crystal & space group & system & lab value & functional & result \\
\hline
Nb$_{2}$Co$_{3}$Ga & No. 194 & - & - & DFT (r2SCAN) & magnetic moment 1.1 μ_B/atom \\
BeIn$_{2}$S$_{4}$ & No. 62 & - & - & r2SCANh & formation energy -0.9 eV per atom \\
Th$_{2}$Pd$_{2}$Sn & No. 65 & - & - & DFT (r2SCAN) & average volume per atom 24 Å3/atom \\
PdGeF8 & C2 & - & - & DFT (r2SCAN) & energy cost of F$_{2}$ loss 1.87 eV per molecule; weight fraction released as F$_{2}$ in the first step 11.5 % \\
Pt$_{2}$CuAl & No. 123 & - & - & DFT (r2SCAN) & average volume per atom 14 Å3/atom \\
LaNi$_{4}$B & No. 191 & - & - & DFT-PBE & modulus of rigidity (G) 66.7 GPa; Young's modulus E 173 GPa \\
LuNiP & No. 194 & - & - & DFT (r2SCAN) & magnetic moment 0.0 μ_B/atom \\
BaTiFeH$_{6}$ & No. 187 & - & - & DFT (r2SCAN) & average volume per atom 11 Å3/atom \\
Ni$_{2}$Mn$_{5}$O$_{12}$ & No. 2 & - & - & DFT-PBE & largest atomic magnetic moment 2.33 Bohr magnetons; saturation magnetization 0.00 T; magnetic energy difference ΔE = E$_{other}$ − E$_{FM}$ (lowest-energy other order) -113 meV per magnetic atom \\
Tl2HgCl4 & P4/mmm & - & - & r2SCAN+rVV10 & average volume per atom 31 Å3/atom \\
K2PdO3 & C2/m & - & K2PdO3 (orthorhombic): density 3.6 g/cm³ (single crystal, X-ray density, X-ray diffraction) & DFT-PBE & crystallographic density D$_{x}$ 4.40 g/cm³; formation energy ΔE$_{cp}$ relative to the most competing phases 114 meV per atom; cohesive energy E$_{c}$ 3.35 eV per atom \\
LaVO$_{3}$ & No. 62 & kelvin: 600 & LaVO3 (Pnma): optical gap 1.1 eV (at an unstated temperature) & PBEsol+DMFT on the frontier bands at 600 K, paramagnetic & E$_{g}$ (paramagnetic, frontier-band DMFT) 0.90 eV; long-lived local moment from DMFT on the frontier bands 2 Bohr magnetons; instantaneous local moment √⟨m_z²⟩ from DMFT for the frontier bands 1.98 Bohr magnetons \\